| crystal | space group | case | functional | remark | result | experiment |
|---|---|---|---|---|---|---|
| Li<sub>6</sub>NBr<sub>3</sub> | #12 | - | DFT (PBE) | - | closest interatomic contact involving lithium 1.924 Å | - |
| AlIn<sub>4</sub>PAs<sub>4</sub> | #8 | -1% biaxial strain in the (010) plane | HSE06@PBE | - | calculated E<sub>gap</sub> 0.89 eV | - |
| CuGaO4Si | Cc | (001) in-plane biaxial strain of +1.5% | DFT (PBE) | - | wavenumber of the lowest-lying optical phonon at the Brillouin zone centre (negative if imaginary) 85.59 cm^-1 | - |
| W<sub>4</sub>SeTe<sub>7</sub> | #156 | - | rVV10 | - | D<sub>calc</sub> 9.116 g/cm3; average nearest-neighbor distance 2.738 Å; lattice parameter along the a axis 3.565 Å; cell length c 28.26 Å; W-site bond length averaged over the 6 nearest neighbours 2.745 Å | - |
| Hg<sub>7</sub>SSe<sub>6</sub> | #44 | - | DFT (PBEsol) | - | average volume per atom 28.5 Å^3/atom | - |
| Ga<sub>2</sub>InBN<sub>4</sub> | #156 | - | GW (G0W0@PBE) | - | calculated E<sub>gap</sub> 1.65 eV | - |
| C15 Zn<sub>2</sub>Zr | #227 | -3% uniaxial strain along [001] | DFT (PBEsol) | - | D<sub>calc</sub> 7.781 g/cm3; average nearest-neighbor distance 2.676 Å; minimum distance from Zr to its nearest neighbors 2.944 Å; maximum first-shell Zr–neighbour separation r<sub>max</sub> 3.135 Å | unstrained Zn2Zr (cubic, Fd-3m): density = 7.16 g/cm³ |
| WMg<sub>2</sub>GeO<sub>6</sub> | #146 | - | DFT (PBE) | - | average volume per atom 11.4 Å^3/atom | - |
| Ba2ZrHfO6 | Fm-3m | on the lattice of Ba2ZrTiO6 | MACE-MPA-0 (machine-learned potential) | - | longitudinal wave speed c<sub>L</sub> in a polycrystal 6.800 km s⁻¹; transverse sound velocity v<sub>t</sub> of the polycrystalline aggregate 3.793 km s⁻¹; Debye temperature from elastic wave velocities 519.0 K | - |
| IrSr<sub>2</sub>O<sub>2</sub>S<sub>2</sub> | #139 | - | MACE-MPA-0 (machine-learned potential) | - | heat of formation -1.56 eV atom⁻¹ | - |
| lead dibromide | #64 | +3% biaxial strain in the (001) plane, other dimensions held | r2SCAN+rVV10 | - | calculated E<sub>gap</sub> 2.83 eV | unstrained PbBr2 (Pnma): optical gap = 3.97 eV (8 K, polarized reflectance) |
| CsCl-type CsF | Pm-3m | - | B3PW91 | - | calculated direct gap E<sub>g</sub>,dir 8.486 eV | - |
| FeSe | Cmme | - | hybrid DFT (HSE06) | - | maximum local spin moment 3.066 μB | - |
| manganese diiodide | - | 2D form | DFT (PBE) | not the ground state | calculated E<sub>gap</sub> 1.17 eV | - |
| antimony(III) sulfide | - | 2D form | optB88-vdW | - | CBM depth below vacuum 4.43 eV | - |
| bismuth gallium hydride BiGaH6 | Fm-3m, #225 | - | DFT (PBEsol) | - | heat of formation 0.34 eV atom⁻¹ | - |
| Na6S5O | P31m | - | DFT (r2SCAN) | - | wavenumber of the lowest-lying optical phonon at the Brillouin zone centre (negative if imaginary) 64.12 cm^-1; one-third of the trace of the high-frequency dielectric tensor 3.332; n<sub>avg</sub> (long-wavelength limit, mean over directions) 1.825 | - |
| CaF2 | Fm-3m | - | DFT (PBE) | doubtful; without LO-TO splitting | highest phonon wavenumber at q = 0 (without LO–TO splitting) 305 cm^-1 | highest zone-centre phonon = 323 cm⁻¹ (fluorite, single crystal, 300 K, Raman spectroscopy) |
| Co<sub>4</sub>La<sub>3</sub>SrP<sub>4</sub> | #99 | - | DFT (PBE) | - | average volume per atom 21.3 Å^3/atom | - |
| AlNaGe | #216 | - | DFT (PBEsol) | without LO-TO splitting | highest phonon wavenumber at q = 0 (without LO–TO splitting) 270 cm^-1 | - |
| NaRhPtBi | F-43m | - | MACE-MPA-0 (machine-learned potential) | - | average volume per atom 18.4 Å^3/atom | - |
| SnReS2Se2 | - | sheet | LDA+SOC | doubtful | work function φ 5.40 eV | - |
| δ-tungsten mononitride | - | -1.5% biaxial strain in the (11-20) plane | CHGNet 0.3.0 (machine-learned potential) | - | average volume per atom 10.3 Å^3/atom | unstrained WN (P-6m2): volume = 10.23 Å³/atom (diffraction) |
| GaScN2 | P4/mmm | on the lattice of GaAlN2 | DFT (PBE) | - | calculated E<sub>gap</sub> 0.29 eV | - |